First-principles data

crystal & space group & case & lab value & theory & calculated minimum vertical band gap [eV] \\
\hline
KAlTi$_{2}$O$_{6}$ & #123 & cell parameters taken from KScTi$_{2}$O$_{6}$ & - & HSE06 & 2.421 \\
La$_{2}$YAl$_{3}$O$_{9}$ & #65 & (001) in-plane biaxial strain of +2.4%, no out-of-plane cell relaxation & - & optB88-vdW & 3.361 \\
wurtzite ZnO & P63mc & -3% biaxial strain in the (11-20) plane & unstrained ZnO (hexagonal, P63mc): band gap = 3.35 eV & PBE+D3(BJ) & 0.731 \\
silver tantalate & #221 & - & - & PBE & 2.261 \\
MgZn$_{2}$O$_{3}$ & #156 & -1.5% biaxial strain parallel to (0001) & MgZn2O3 (alloy, P63mc): band gap = 3.99 eV (film, optical transmission) & vdW-DF-C09 & 1.288 \\
zincblende cadmium monoxide & - & - & CdO (Fm-3m): smallest direct gap = 2.22 eV (polycrystal, optical, degenerate n-type, annealed at 800 C, Burstein shifted, photocurrent spectroscopy) & PBEsol0 & 1.586 \\
Cd$_{4}$Zn$_{2}$S$_{5}$Te & #156 & under 1 GPa & - & vdW-DF-cx+U & 0.349 \\
2H-zinc monoselenide & - & - & band gap = 2.8 eV (wurtzite, 300 K, direct) & PBE & 1.381 \\
ScCu$_{2}$InS$_{4}$ & #82 & (100) in-plane biaxial strain of +1.5%, no out-of-plane cell relaxation & - & PBEsol & 1.108 \\
Ba$_{2}$ZrPbO$_{6}$ & #123 & - & - & HSE06@PBE & 1.849 \\
ZrTi3O8 & C222 & - & - & revPBE & 2.327 \\
cadmium diarsenide & #98 & +3% biaxial strain parallel to (001) & - & PBE0 & 2.151 \\
K$_{2}$CuBiCl$_{6}$ & #225 & - & - & PBEsol+D3(BJ) & 1.696 \\
KCuCl$_{2}$ & #123 & - & - & r2SCAN+D3(BJ) & 1.301 \\
YLuSi2O7 & C2 & +1.6% biaxial strain in the (001) plane & - & SCAN & 5.005 \\
ordered Al$_{0.25}$Sc$_{0.75}$N & #47 & - & - & HSE06 & 1.347 \\
ordered InP$_{0.5}$As$_{0.5}$ & #115 & +3% [110]/[001] shear strain & - & r2SCAN+rVV10 & 0.464 \\
InBP$_{2}$ & #115 & - & - & r2SCAN & 0.625 \\
LaAlO3 & I4/mcm & - & LaAlO3 (perovskite, R-3c): band gap = 5.6 eV & PBE & 3.672 \\
strontium magnesium tungstate & #87 & under 20 GPa & Sr2MgWO6 (I4/m) at ambient pressure: optical gap = 3.6 eV (onset of absorption, approximate) & HSE06@PBE & 4.971 \\
Ti2Sn3O10 & Cmm2 & - & - & HSE06 & 3.466 \\
ordered In$_{0.8}$Al$_{0.2}$P & #160 & - & In0.8Al0.2P (P63mc): band gap = 1.8 eV (nanostructure, 300 K, broad cathodoluminescence peak assigned to the shell) & PBEsol0 & 2.253 \\
gray selenium (Se) & - & - & smallest direct gap = 1.95 eV (at an unstated temperature) & r2SCAN+rVV10 & 1.233 \\
rhombohedral barium titanium oxide & #160 & - & BaTiO3 (P4mm): smallest direct gap = 3.05 eV (298 K, optical absorption) & HSEsol & 4.491 \\
tetragonal hafnium dioxide & - & (001) in-plane biaxial strain of +4.5%, no out-of-plane cell relaxation & unstrained HfO2 (phase not stated): smallest direct gap = 5.9 eV & rev-vdW-DF2 & 3.984 \\
SnSiO4 & C2 & -3% biaxial strain in the (001) plane & - & PBE & 2.885 \\
Zn$_{2}$TiSnO$_{6}$ & #146 & cell parameters taken from Cd$_{2}$TiSnO$_{6}$ & - & HSE06 & 3.802 \\
ordered Ba$_{0.5}$Sr$_{0.5}$HfO$_{3}$ & P4/mmm, No. 123 & under biaxial strain of +0.8% in the (001) plane & - & HSE06@PBE & 5.614 \\
Ga$_{6}$InAlN$_{8}$ & #111 & - & - & PBEsol & 1.535 \\
GaAlSb2 & R3m & at 3 GPa & - & PBEsol & 0.498 \\
cinnabar-type mercury(II) telluride & - & - & HgTe (F-43m): band gap = 0 eV (a semimetal, at an unstated temperature) & GW (G0W0 from PBEsol) & 1.245 \\
high-temperature clinoenstatite (MgSiO3) & C2/c & -3% biaxial strain in the (001) plane & unstrained MgSiO3 (enstatite, Pbca): band gap = 8.8 eV (300 K, normal-incidence specular reflectance) & r2SCAN & 5.726 \\